First-principles data

compound & symmetry & system & functional & remark & result & expt. \\
\hline
Co$_5$Si(101) slab & P4/mmm & 7.4 Å slab & PBEsol & - & surface energy 2.65 J/m^2 & - \\
Cd$_2$HgTe$_3$ & Cm & point defect V$_{\mathrm{Te}}^{×}$ (site 1 of 6), pure-element reservoirs, 36-atom supercell & r2SCAN+SOC & doubtful: it includes the strain energy of another functional's geometry & defect formation enthalpy ΔH$_f$ 2.74 eV & - \\
WMoS4 & Cm & Sc substituting for Mo (site 1 of 2), 1 in 6 & SCAN+rVV10 & doubtful & net spin magnetisation per cell 0.236 Bohr magnetons; largest local spin magnetic moment μ$_{spin}$ 0.087 Bohr magnetons & - \\
CuInSn & P42/mmc & (101) surface, 7.3 Å film & PBEsol & - & surface energy 0.70 J/m^2 & - \\
Y$_8$BTe$_4$S$_3$ & R$\bar{3}$m & point defect V$_{\mathrm{Y}}^{×}$ (6-fold site), supercell of 32 atoms & r2SCAN & - & mean outward displacement of first-shell atoms from the defect site 0.027 Å; largest displacement magnitude among host-lattice atoms 0.231 Å & - \\
Nb$_4$VMn$_5$(110) slab & P4/mmm & 8.5 Å slab & vdW-DF2 & doubtful & electronic DOS in a window of about ±0.2 eV centered on the Fermi energy 0.940 states/eV per atom; spin polarization near E$_F$ -21.75 %; largest local spin magnetic moment μ$_{spin}$ 1.693 Bohr magnetons & - \\
MgZn4Se4Te & Imm2 & (100) surface, 8.2 Å film & r2SCAN & - & electron affinity (EA) 3.50 eV & - \\
Ca$_2$Zn$_3$In(010) slab & Cm & 6.8 Å slab & HSE06 & doubtful: it includes the strain energy of another functional's geometry & surface energy 0.88 J/m^2 & - \\
ordered In$_{0.6}$Al$_{0.4}$P & I$\bar{4}$m2 & - & HSE06 & - & calculated E$_g$ 2.06 eV & In0.6Al0.4P (alloy, P63mc): band gap 2.23 eV (nanostructure, 300 K, photoluminescence) \\
galena (PbS) & Fm-3m & Au substituting for Pb, 1 in 16 & r2SCAN+rVV10 & - & unit-cell edge length a 5.932 Å; average bond length at the dopant site (6 nearest neighbors) 2.988 Å; ΔV/V (per-atom volumes) -0.724 % & - \\
ScPd(010) slab & Cmcm & 9.8 Å slab & r2SCAN & - & surface energy 1.18 J/m^2 & - \\
IrPt$_4$Ni$_5$ & P4/mmm & - & r2SCAN & - & electronic DOS in a window of about ±0.2 eV centered on the Fermi energy 1.100 states/eV per atom; spin polarization near E$_F$ -43.75 %; largest local spin magnetic moment μ$_{spin}$ 0.968 Bohr magnetons & - \\
MgPd$_{14}$In & P4/mmm & point defect O$_{\mathrm{i}}^{×}$, supercell of 32 atoms & HSE06 & - & electronic DOS in a window of about ±0.4 eV centered on the Fermi energy 0.791 states/eV per atom & - \\
Ti$_2$WNi & P4/mmm & - & mTASK & - & electronic DOS in a window of about ±0.4 eV centered on the Fermi energy 0.815 states/eV per atom & - \\
LiCdBO$_3$(001) slab & P$\bar{1}$ & 16.5 Å slab & HISS+SOC & - & valence band maximum below the vacuum level 7.53 eV & - \\
ordered Rb$_{0.5}$K$_{1.5}$NaBi & P3m1 & point defect V$_{\mathrm{K}}^{×}$ (next to 4 Bi, 3 K, 3 Na and 1 Rb), pure-element reservoirs, 32-atom supercell & PBEsol & - & defect formation enthalpy ΔH$_f$ 1.19 eV & - \\
TiNb$_2$C & P6$_3$/mmc & - & PBEsol & - & formation energy -0.31 eV per atom & - \\
SnZn2Sb2 & I4cm & (100) surface, 16.6 Å film & HISS & - & calculated E$_g$ 0.00 eV & - \\
RbKNaSb(10$\bar{1}$0) slab & P$\bar{3}$m1 & 14.6 Å slab & MS1 & - & valence band maximum below the vacuum level 2.35 eV & - \\
TiNb4WC4 & P-1 & Mg substituting for Ti, 1 in 4 & HSEsol & - & electronic DOS in a window of about ±0.4 eV centered on the Fermi energy 0.282 states/eV per atom & - \\
LaBiO$_2$Te & I4mm & - & r2SCAN & - & formation energy -2.11 eV per atom & - \\
Ba$_2$SrTi$_3$O$_9$ & Cmm2 & point defect V$_{\mathrm{Ba}}^{×}$, pure-element reservoirs, 30-atom supercell & LDA & doubtful: it includes the strain energy of another functional's geometry & defect formation enthalpy ΔH$_f$ 9.61 eV & - \\
Nb$_{12}$Pd$_3$In & Pmmm & point defect V$_{\mathrm{Pd}}^{×}$ (site 2 of 2), pure-element reservoirs, 32-atom supercell & HSE06 & doubtful: it includes the strain energy of another functional's geometry & defect formation enthalpy ΔH$_f$ 4.23 eV & - \\
Nb4CuNiAl6 & P2/m & - & PBEsol & - & atomic volume 14.8 Å^3/atom & - \\